Calculated properties

When La4Pt2Cu3Ag3 (space group Fmm2) is calculated with WC (remark: doubtful: it includes the strain energy of another functional's geometry), the formation energy is -0.4 eV per atom. When AgAuAl2S4 (space group I-4) is calculated with r²SCAN, the volume is 21 Å³ per atom. When Ca2Pt5AuAl4 (space group Cmmm) is calculated with HSE, the lowest optical phonon at the zone centre (negative if imaginary) is 27.89 cm⁻¹. We ran GGA-PBEsol on cubic Ba2ScFeO6 (space group #225) (remark: not the ground state) and found that its Poisson's ratio (Hill average) is 0.248, its longitudinal speed of sound in a polycrystal is 6.796 km/s, its transverse speed of sound in a polycrystal is 3.935 km/s and its elastic Debye temperature is 560.6 K. When PtNiGeSi (space group Pmm2) (at 7.5 GPa) is calculated with SevenNet-0 (machine-learned potential), the lowest optical phonon at the zone centre (negative if imaginary) is 109.3 cm⁻¹. We ran rVV10 on rhombohedral PdTe (palladium monotelluride) (space group #166) and found that its lowest optical phonon at the zone centre (negative if imaginary) is 75.25 cm⁻¹. We ran GGA-PBEsol on tetragonal NaGaI4 (space group #82) and found that its lowest optical phonon at the zone centre (negative if imaginary) is 19.91 cm⁻¹, its mean electronic relative permittivity is 3.584, its long-wavelength refractive index (mean over directions) is 1.893 and its birefringence (extraordinary less ordinary index) is 0.021. Measurements on unstrained TiSe2 (1T, normal state (1x1x1), P-3m1) find a band gap of 0.08 eV (300 K, ARPES). We ran LDA on hexagonal TiSe2 (titanium(IV) selenide) (space group #186) ((0001) biaxial strain, ε = -1.6%) and found that its computed band gap is 0.0 eV. We ran r²SCAN on trigonal TlPbGaCl6 (space group #143) and found that its volume is 27 Å³ per atom. When tetragonal ZnHfN2 (space group #122) ((001) plane strained biaxially by +2.4%, remaining dimensions unchanged) is calculated with r2SCAN+D3(BJ), the static dielectric constant is 12. When monoclinic Ca2Ge4AsP3 (space group #6) (+2.25% shear, axes [010] and [001]) is calculated with rVV10, the lowest optical phonon at the zone centre (negative if imaginary) is 66.55 cm⁻¹. We ran SOGGA on monoclinic TaNbAsP (space group #7) ((010) plane strained biaxially by +1.5%, remaining dimensions unchanged) and found that its energy relative to the unstrained cell is 10.54 meV/atom and its mean in-plane stress, positive in tension is 6.974 GPa. When orthorhombic NiPtCuAl (space group #47) (same cell size and shape as AgPtCuAl) is calculated with r²SCAN, the computed band gap is 0.0 eV. We ran HSE on monoclinic Cd3Zn2Se3STe (space group #8) (+2% axial strain in the [010] direction) (remark: without LO-TO splitting) and found that its highest zone-center phonon frequency is 294 cm⁻¹. We ran MACE-MPA-0 (machine-learned potential) on tetragonal ScIn2AlN4 (space group #82) and found that its volume is 14 Å³ per atom. When orthorhombic Nb5Mo (space group #65) (-2.4% axial strain in the [010] direction) is calculated with MACE-MPA-0 (machine-learned potential), the lowest optical phonon at the zone centre (negative if imaginary) is 125.1 cm⁻¹. When tetragonal PbGe4SeTe4 (space group #139) is calculated with GGA-PBEsol (remark: doubtful: the gap is so narrow that the bands may be inverted), the mean electron effective mass is 0.09 electron masses. We ran r²SCAN on orthorhombic WPt2Cu (space group #47) and found that its density of states within about 0.2 eV of the Fermi level is 0.625 states/eV per atom, its mean Fermi velocity is 5.119 10⁵ m/s, its Drude plasma energy (mean over directions) is 6.177 eV and its resistivity times mean free path, ρλ (mean over directions) is 8.098 10⁻¹⁶ Ω m². We ran r²SCAN on trigonal Zr3SSe5 (space group #156) (at a pressure of 4 GPa) and found that its computed smallest direct gap is 0.946 eV. We ran mBEEF on triclinic RbAuSeSO8 (space group #1) and found that its hole mass (harmonic mean over directions) is 2.953 m_e. We ran SevenNet-l3i5 (machine-learned potential) on FeNiP (space group P-62m) (+5.4% shear strain between [11-20] and [0001]) and found that its lowest optical phonon at the zone centre (negative if imaginary) is 58.92 cm⁻¹. We ran GGA-PBEsol on orthorhombic Ba2Sr2O3 (space group #35) and found that its volume is 28 Å³ per atom. We ran PET-OMAD-S (machine-learned potential) on tetragonal WNb2Mo5 (space group #139) and found that its volume is 16 Å³ per atom. We ran GGA-PBEsol on orthorhombic Mg3Ni4Pd2Sb3 (space group #44) and found that its formation energy is -0.3 eV per atom.